Calculated properties

PBEsol run on C3 N1 Nb6 (R3), neutral V_Nb center (site 1 of 2), 40-atom cell, from the pure elements finished: formation enthalpy = 4.59 eV
vdW-DF-cx run on Te6 Zr5 (P3̄m1) (remark: doubtful: it includes the strain energy of another functional's geometry) finished: ΔH_f = -0.95 eV per atom
TM run on Cr3C2 (Cmcm) (remark: doubtful: it includes the strain energy of another functional's geometry) finished: ΔH_f = -0.12 eV per atom [experimental value: Cr3C2 (orthorhombic, Pnma): formation enthalpy = -87.8 kJ/mol (298 K)]
r2SCAN run on ordered PbSe₀.₂₅Te₀.₇₅ (R3̄m), Sb_Te center (site 3 of 3), 5.56% Sb finished: calculated widest DOS gap near the Fermi level E_F = 0.643 eV, calculated highest occupied to lowest unoccupied eigenvalue gap = 0.000 eV
sX-LDA run on Be2Zn3Se5 (R3m), (11-20) surface, 7.7 Å film finished: electron affinity χ = 3.49 eV
mBJ run on calcite-type ytterbium borate, neutral V_Yb center, 40-atom cell (remark: 4f moments left out) finished: total magnetization of the cell = 3 μB, largest single-site spin moment (m_max) = 0.413 μB
rev-vdW-DF2 run on MgAsSe3 (R-3) finished: cell volume per atom = 24.8 A^3/atom
HSE06 run on As1 O1 Y1 Zn1(112̄0) surface (R3̄m), 3.9 Å film finished: calculated direct gap E_g,dir = 2.399 eV [experimental value: bulk As1 O1 Y1 Zn1 (P4/nmm): band gap = 1.9 eV (optical)]
PBEsol run on Ca1 Sc1 Se2 (P4/mmm) finished: ΔH_f = -1.79 eV per atom
WC run on potassium astatide (KAt) (Fm3̄m) finished: calculated direct gap E_g,dir = 2.893 eV
PBEsol run on manganese selenide (MnSe) (R3̄m), neutral Se_Mn center (7-fold site), 24-atom cell (remark: not the ground state) finished: avg. 1NN radial relaxation around the defect (+ outward, − inward) = 0.145 Å, displacement d_max of the most displaced host atom = 0.467 Å
LDA run on Zr2Nb2WC5 (Cm), neutral Zr vacancy (site 1 of 2), 30-atom cell, from the pure elements (remark: doubtful: it includes the strain energy of another functional's geometry) finished: formation enthalpy = 7.27 eV
PBEsol run on Au5 Ti3(110) surface (P4/mmm), 7.2 Å film finished: magnetization M = 0.19 μB/atom
PBEsol run on Cd3ZnHg2O6 (C2/m) finished: cell volume per atom = 14.2 A^3/atom
HSE06 run on Hf3InN (Cmcm), Sn substituting for In, 1 in 6 finished: DOS within ~0.4 eV of E_F = 0.366 states/eV per atom
MACE-MPA-0+D3(BJ) (machine-learned potential) run on Al2 O7 Si2 (C2/m) finished: shear modulus (VRH average) = 75.51 GPa, VRH-averaged elastic modulus E = 199.2 GPa, Poisson's ratio (Voigt–Reuss–Hill average) = 0.319, polycrystalline longitudinal elastic wave velocity v_l = 9.151 km/s, transverse elastic wave velocity in the polycrystal = 4.720 km/s, elastic Debye temperature θ_D = 732.9 K
r²SCAN+D3(BJ)-ATM run on ordered In₀.₇₅Al₀.₂₅P₀.₅As₀.₅ (C2), neutral Al_As center, 32-atom cell (remark: doubtful: the moment doesn't fit the electron count, so bands are partly filled on this k-mesh) finished: total magnetization of the cell = 0.667 μB, largest single-site spin moment (m_max) = 0.114 μB
LDA run on Mg1 Pb3 S3 Se1 (R3m), neutral V_Pb center (site 2 of 3), 32-atom cell finished: calculated widest DOS gap near the Fermi level E_F = 0.356 eV, calculated highest occupied to lowest unoccupied eigenvalue gap = 0.000 eV
r2SCAN run on Al2 Cu4 Y1(101) surface (I4/mmm), 4.0 Å film finished: surface energy σ = 1.64 J/m2
HSE06 run on Ge6 S1 Se3 Te2 (P1), Sb_Te center (site 2 of 2), 1 in 8 finished: ΔE_sub = 0.70 eV
BEEF-vdW run on In1 Ni1 O3(001) surface (Pnma), 10.2 Å film finished: WF = 6.03 eV
r2SCAN run on Sc1 Te2 Y2 (P4/mbm) finished: DOS within ~0.4 eV of E_F = 0.879 states/eV per atom
PBEsol run on IrCo2Ni (I-4m2), neutral Ir vacancy, 32-atom cell, from the pure elements finished: formation enthalpy = 1.87 eV
LDA run on Nb2 Ta1 W8 (C2/m) finished: DOS within ~0.4 eV of E_F = 0.441 states/eV per atom